| formula | symmetry | case | functional | remark | result | experiment |
|---|---|---|---|---|---|---|
| Cu2MgSiS4 | Pmn21 | - | HSE | - | computed least direct gap 3.07 eV | band gap 3.2 eV (powder, UV/Vis/NIR diffuse reflectance) |
| orthorhombic lanthanum rhodate(100) surface | Pnma | - | GGA-PBEsol | - | work function 4.19 eV | - |
| orthorhombic Ir4CsSi4 | Cmmm | - | r²SCAN | - | volume 27.3 Å³ per atom | - |
| monoclinic TaRhO4 | P2 | - | r²SCAN | - | volume 11.0 Å³ per atom | - |
| tetragonal Re2Si3 | I4/mmm | - | r²SCAN | - | shear modulus 75 GPa; Young's modulus 205 GPa | - |
| hexagonal Ga3Nb8N4 | P-6m2 | - | r²SCAN | - | volume 14.2 Å³ per atom | - |
| Y2Co2O7 | Fd-3m | (111) surface | r²SCAN | may be polar | surface energy 1.16 J/m² | - |
| phenacite-type lithium tungstate | - | - | r²SCAN | - | shear modulus 19 GPa; Young's modulus 50 GPa | - |
| orthorhombic Mg3PN | Pnma | - | HSE | - | computed least direct gap 2.37 eV | - |
| AlNbN2 | P63/mmc | - | HSE | - | computed band gap 1.47 eV | - |
| cubic zinc nitride | Ia-3 | - | r2SCAN, with faces that a learned potential relaxed and DFT didn't | - | formation energy of a 5 nm particle, from slabs that a learned potential relaxed and DFT didn't 0.074 eV per atom | - |
| monoclinic FeWAs4 | P21/c | - | LDA | - | shear modulus 81 GPa; Young's modulus 207 GPa | - |
| YIrAl | Pnma | (101) surface | r²SCAN | - | work function 3.21 eV | - |
| rhombohedral TiSc3As4(01-18) surface | R-3m | - | r²SCAN | - | adsorption energy of whole H2 in r2SCAN -0.17 eV | - |
| IrGe2 | Fm-3m | - | r²SCAN | - | energy of formation -0.21 eV per atom | - |
| orthorhombic Zn2CdO3 | Cmc21 | - | r²SCAN | no self-trapped carrier was found | electron self-trapping energy 0.00 eV | - |
| Y3IrC | Cmcm | interstitial He | r²SCAN | - | change of the cell's net moment with one He atom added -0.40 μB | - |
| tetragonal TiGeTe(001) surface | P4/nmm | slab: large | RPBE | - | adsorption energy of Cl by RPBE 0.54 eV | - |
| rhombohedral ZrSrN2 | R-3m | - | QSGW | - | computed band gap 1.75 eV | - |
| WC-type niobium nitride | - | - | r²SCAN | - | bulk modulus 332 GPa | NbN (hexagonal epsilon-NbN, P63/mmc): bulk modulus 360 GPa (powder, synchrotron XRD in diamond-anvil cell) |
| tetragonal PaDyO4 | I41/amd | - | r²SCAN | - | shear modulus 90 GPa; Young's modulus 238 GPa | - |
| trigonal BiY2NaS2 | P-3m1 | - | r²SCAN | - | net moment 0.00 μB per atom | - |
| orthorhombic titanium difluoride | Pnma | - | r²SCAN | - | energy of formation -3.08 eV per atom | - |
| rhombohedral Ca7GeTe8F48(10-11) surface | R3m | - | r²SCAN | - | surface energy 0.23 J/m² | - |